At the SevenNet-0+D3(BJ) (machine-learned potential) level, trigonal Zn2NCl in P3m1, trigonal (under biaxial strain of +3% in the (0001) plane, other dimensions fixed) (remark: without LO-TO splitting) shows a top optical phonon of 543 cm-1.

According to DFT-PBEsol, beta1-NiZn ((001)-plane biaxial strain: +2%) (remark: without LO-TO splitting) has a top optical phonon of 276 cm-1.

At the DFT-PBEsol level, Li2HCl in R-3m (+3% uniaxial strain along [1-100]) (remark: without LO-TO splitting) shows a top optical phonon of 747 cm-1.

According to PET-MAD-S 1.6 (machine-learned potential), AlB4P5 in R3m (remark: without LO-TO splitting) has a top optical phonon of 785 cm-1.

According to PET-OMat-S (machine-learned potential), tetragonal TiWRuCo in P4mm, tetragonal (remark: without LO-TO splitting) has a top optical phonon of 270 cm-1.

At the DFT-PBEsol level, tetragonal Th2N2Se in I4/mmm, tetragonal (remark: without LO-TO splitting) shows a top optical phonon of 569 cm-1.

As measured, unstrained Ge (4-layer polytype, P63/mmc) has a highest zone-centre phonon of 299 cm⁻¹ (powder, Raman). According to Tersoff (force field), 2H-germanium (+4.5% [1-100]/[0001] shear strain) (remark: without LO-TO splitting) has a top optical phonon of 339 cm-1.

According to PBE+D3, tetragonal In2PAs in P-4m2, tetragonal ((001)-plane biaxial strain: -1.2%) (remark: without LO-TO splitting) has a top optical phonon of 296 cm-1.

At the DFT-PBE level, rhombohedral ScIn3O6 in R3, rhombohedral (remark: without LO-TO splitting) shows a top optical phonon of 582 cm-1.

According to PW91, rock-salt tantalum(IV) carbide in Fm-3m, cubic (remark: without LO-TO splitting) has a top optical phonon of 538 cm-1.

At the SevenNet-0 (machine-learned potential) level, trigonal Au3Sn2Cu2Al2 in P3m1, trigonal (remark: without LO-TO splitting) shows a top optical phonon of 253 cm-1.

At the EAM (force field) level, FePd6Au in P4/mmm (remark: without LO-TO splitting) shows a top optical phonon of 214 cm-1.

According to PBE+D3(BJ), L12 Ag3Au (remark: without LO-TO splitting) has a top optical phonon of 179 cm-1.

At the PET-OMat-S (machine-learned potential) level, monoclinic Pb5Si3C4 in Pm, monoclinic (remark: without LO-TO splitting) shows a top optical phonon of 1671 cm-1.

At the PBE+D3(BJ) level, hexagonal InGaS2 in P6_3mc, hexagonal (at the lattice parameters of InGaSe2) (remark: without LO-TO splitting) shows a top optical phonon of 290 cm-1.

According to SevenNet-0 (machine-learned potential), monoclinic WMo7N8 in Cm, monoclinic (remark: without LO-TO splitting) has a top optical phonon of 642 cm-1.

According to WC, half-Heusler TaFeSb in F-43m (remark: without LO-TO splitting) has a top optical phonon of 277 cm-1.

According to DFT-PBE, trigonal NbMo2 in P-3m1, trigonal (+1.5% [1-100]/[0001] shear strain) (remark: without LO-TO splitting) has a top optical phonon of 233 cm-1.

According to MACE-MPA-0 (machine-learned potential), rhombohedral Li3Ca3CdPb in R-3m, rhombohedral (remark: without LO-TO splitting) has a top optical phonon of 264 cm-1.

Measurements on CsCl (Pm-3m) find a highest zone-centre phonon of 101 cm⁻¹ (film, far-infrared transmission). According to DFT-PBE, rock-salt CsCl in Fm-3m (remark: without LO-TO splitting) has a top optical phonon of 86 cm-1.

According to PET-OMat-S (machine-learned potential), Ta5CrC6 in C2/m (remark: without LO-TO splitting) has a top optical phonon of 688 cm-1.

At the PET-OMAD-S (machine-learned potential) level, 2H-aluminum monophosphide (+2% [1-100] uniaxial strain) (remark: without LO-TO splitting) shows a top optical phonon of 428 cm-1.

According to DFT-PBE, cubic YVO3 in Pm-3m, cubic (remark: not the ground state; without LO-TO splitting) has a top optical phonon of 678 cm-1.

At the DFT-PBEsol level, rhombohedral InAlN2 in R-3m, rhombohedral ((0001)-plane biaxial strain: -0.5%) (remark: without LO-TO splitting) shows a top optical phonon of 613 cm-1.

At the PET-OMat-S (machine-learned potential) level, tetragonal Pt2NCl in P-4m2, tetragonal (remark: without LO-TO splitting) shows a top optical phonon of 709 cm-1.

According to DFT (LDA), Al3PAs2 in I-4m2 (+0.75% uniaxial strain along [100]) (remark: without LO-TO splitting) has a top optical phonon of 426 cm-1.

At the PET-MAD-S 1.6 (machine-learned potential) level, cubic CdAg2Sn in Fm-3m, cubic (remark: without LO-TO splitting) shows a top optical phonon of 100 cm-1.

According to DFT-PBE, orthorhombic LaLuAl2O6 in Imm2, orthorhombic (remark: without LO-TO splitting) has a top optical phonon of 721 cm-1.

According to EAM (force field), rhombohedral Fe3Co2Pd2 in R3m, rhombohedral (remark: without LO-TO splitting) has a top optical phonon of 271 cm-1.

At the PET-OMat-S (machine-learned potential) level, a two-dimensional (2D) nanosheet of MgB2H8 (remark: without LO-TO splitting) shows a top optical phonon of 2581 cm-1.

According to DFT-PBEsol, ReO3-type tungstia ((110)-plane biaxial strain: -2%) (remark: without LO-TO splitting) has a top optical phonon of 686 cm-1.

According to PET-OMat-S (machine-learned potential), trigonal CdHgSe2 in P3m1, trigonal (+0.75% [1-100] uniaxial strain) (remark: without LO-TO splitting) has a top optical phonon of 168 cm-1.